DFT results

According to DFT-HSE06, BiScBa2O6 in R-3 ((0001) in-plane biaxial strain of +1%) has a frequency of the lowest Γ-point optical mode (negative values denote imaginary frequencies) of 36.14 1/cm.
According to DFT-r2SCAN, alpha-Al4SiC4 (under uniaxial strain of +3% in the [1-100] direction, other dimensions fixed) has a strain-induced change in total energy of 11.33 meV atom⁻¹ and a uniaxial stress σ (positive in tension) of 10.47 GPa.
At the DFT-PBEsol level, BiInK2I6 in R3 shows a V/N of 45.2 A^3/atom.
At the vdW-DF-C09 level, YLa2Al2 in Cmmm shows a V/N of 29.1 A^3/atom.
According to r²SCAN+D3(BJ), aluminum monosulfide in P63/mmc (constrained to the GaS lattice) has a theoretical E_gap of 1.72 eV.
According to DFT-r2SCAN, Al2In2P3Sb in R3m ((11-20) in-plane biaxial strain of +2%) has a strain-induced change in total energy of 8.713 meV atom⁻¹ and a mean in-plane stress (negative in compression) of 2.716 GPa.
According to DFT-r2SCAN, In3Al2P3Sb2 in R3m (+2.25% shear strain between [11-20] and [0001]) has a frequency of the lowest Γ-point optical mode (negative values denote imaginary frequencies) of 30.15 1/cm.
According to DFT-r2SCAN, CuPt in Pmma has a cell parameter a of 4.355 Å, a lattice parameter b of 2.794 Å, a unit-cell parameter c of 4.421 Å, a density of 15.97 g/cm3 and an average nearest-neighbor distance ⟨d_NN⟩ of 2.597 Å. When CuPt (rhombohedral mineral, R-3m) is measured, the density is 15.63 g/cm³ (calculated from X-ray cell).
At the DFT-r2SCAN level, silver aluminium sulfide in P42/m (remark: without LO-TO splitting) shows a highest optical phonon frequency at Γ of 516 1/cm.
According to DFT-PBEsol, AlB2-type scandium diboride in P6/mmm ((0001) in-plane biaxial strain of -0.8%) has a D(E) averaged from about 0.2 eV below to about 0.2 eV above E_F of 0.309 states/eV per atom, a mean Fermi velocity ⟨v_F⟩ of 6.118 10⁵ m/s, a strain-induced change in total energy of 2.209 meV atom⁻¹ and a mean in-plane stress (negative in compression) of -4.436 GPa.
According to rVV10, zirconium triselenide in P21/m has a V/N of 24.8 A^3/atom. Experiment gives ZrSe3 (P21/m) a volume of 23.74 Å³/atom (diffraction).
According to MACE-MPA-0 (machine-learned potential), AlCuIrTi in F-43m has an isotropic shear modulus μ (Hill approximation) of 37.94 GPa, an E_Hill of 106.8 GPa, a single-crystal elastic constant C11 of 198.4 GPa, a single-crystal elastic constant C12 of 188.1 GPa, a single-crystal elastic constant C44 of 103.1 GPa and a Hill-averaged Poisson ratio of 0.407.
At the DFT (LDA) level, fluorite-type copper dialuminide shows a D(E) averaged from about 0.4 eV below to about 0.4 eV above E_F of 0.294 states/eV per atom.
At the DFT (LDA) level, K2Cd2OSe2 in C2/m shows a hole conductivity effective mass (directional harmonic mean) of 0.473 mₑ.
At the DFT-r2SCAN level, SrCrF6 in R-3m (remark: doubtful: the run may have ended in a false, metastable or unconverged electronic or spin state) shows a D(E) averaged from about 0.2 eV below to about 0.2 eV above E_F of 0.596 states/eV per atom.
According to DFT-r2SCAN, zinc silicon nitride in P3m1 has a V/N of 10.5 A^3/atom.